GGA-PBEsol predicts that RhCu3 in Cmmm (-0.75% biaxial strain in the (001) plane) has a calculated E_gap of 0.00 eV.
GGA-PBEsol predicts that ordered Zr0.5Ti0.5O2 in I-4m2 (+1.6% (001) biaxial strain) has a strain energy Es of 5.399 meV per atom and a mean in-plane stress σ∥ (positive = tensile) of 4.201 GPa.
PBE+rVV10L gives NiAs-type manganese telluride (-3% (0001) biaxial strain) a net spin moment of 0.00 Bohr magnetons per atom.
GGA-PBE gives Ni8As6BiSb in Fmm2 (uniaxial [001] strain of -1.5%) a mean density of states in a window of roughly ±0.4 eV centred on EF of 0.600 states/eV per atom, a strain energy Es of 1.095 meV per atom and a uniaxial stress (tension positive) of -1.517 GPa.
r2SCAN meta-GGA predicts that an atomically thin sheet of molybdenum disulfide has a VBM depth below vacuum of 6.11 eV.
PET-OMAD-S (machine-learned potential) predicts that Ga2AlNAs2 in I-4m2 has a bulk modulus K of 89 GPa.
Measurements on BaIr2P2 (I4/mmm) find a volume of 19.58 Å³/atom (diffraction). GGA-PBEsol gives BaIr2P2 in I4/mmm a volume of 19.4 Å3/atom.
revPBE predicts that SiZrO4 in P21/c (at 3 GPa) (remark: doubtful: it includes the strain energy of another functional's geometry) has a H − H(P-4m2) of -338.9 meV per atom.
GGA-PBE gives Ba4SbNbS8 in C2/m (+1.2% uniaxial strain along [010]) a volume of 28.3 Å3/atom.
GGA-PBE predicts that Ga5AlN6 in P3m1 (-3.6% (10-10) biaxial strain) has a wavenumber of the lowest-lying optical phonon at the Brillouin zone centre (negative if imaginary) of 75.26 cm-1, an average ε∞ of 5.526 and a zero-frequency electronic refractive index (directional average) of 2.351.
GGA-PBE predicts that Mn4CAs2 in P-62m has a maximum spin magnetic moment on a single atom of 2.440 Bohr magnetons.
SevenNet-l3i5 (machine-learned potential) predicts that cubic Laves phase CaPd2 (at 3 GPa) has a wavenumber of the lowest-lying optical phonon at the Brillouin zone centre (negative if imaginary) of 62.90 cm-1.
In the lab, GaP (zinc blende, F-43m) shows a highest zone-centre phonon of 367 cm⁻¹ (Raman spectroscopy). PBE+D4 gives wurtzite gallium phosphide (remark: without LO-TO splitting) an ω_max(Γ) of 373 cm-1.
GGA-PBE predicts that HfNiSi4 in R-3m has a volume of 15.7 Å3/atom.
GGA-PBEsol gives In2AlSb3 in I-4m2 a Debye temperature ΘD from the average sound velocity of 218.2 K.
GGA-PBEsol predicts that TiMo4 in R-3m (at 4 GPa) has an a-axis lattice constant of 2.952 Å, a cell length c of 30.76 Å, a density of 9.262 g/cm3, an avg. NN distance rNN of 2.643 Å, a shortest Mo–X distance (X in the first shell) of 2.630 Å and a maximum first-shell bond length around molybdenum of 2.952 Å.
Stillinger-Weber (force field) gives ordered ZnSe0.5Te0.5 in R3m a bulk modulus K of 78 GPa.
GGA-PBE gives manganese selenide in Pmc21 (uniaxial [100] strain of -1%) a maximum spin magnetic moment on a single atom of 4.427 Bohr magnetons.
PET-OMAD-S (machine-learned potential) predicts that Ge3Si in P-3m1 (+0.8% uniaxial strain along [0001]) has a wavenumber of the lowest-lying optical phonon at the Brillouin zone centre (negative if imaginary) of 51.33 cm-1.
GGA-PBEsol predicts that vanadium monoboride in Fm-3m (uniaxial [110] strain of -2.25%) (remark: doubtful: it includes the strain energy of another functional's geometry) has a strain energy Es of 9.789 meV per atom.
In the lab, K2PdBr4 (P4/mmm) shows a formation enthalpy of -938.1 kJ/mol, or -1.389 eV/atom (298 K). TPSS gives potassium tetrabromopalladate(II) in P4/mmm (remark: doubtful: it includes the strain energy of another functional's geometry) an enthalpy of formation of -1.23 eV/atom.
GGA-PBE gives InBiNi2O6 in R3 (remark: doubtful: it includes the strain energy of another functional's geometry) an enthalpy of formation of -1.00 eV/atom.
RPBE predicts that hcp Fe in P63/mmc (+2.25% shear strain between [1-100] and [11-20]) has a mean density of states in a window of roughly ±0.2 eV centred on EF of 1.325 states/eV per atom, a mean Fermi speed of 3.440 10⁵ m/s, a strain energy Es of 2.856 meV per atom and a σ_shear of 3.840 GPa.
GGA-PBEsol gives GaAlAsSb in I212121 a wavenumber of the lowest-lying optical phonon at the Brillouin zone centre (negative if imaginary) of 65.28 cm-1.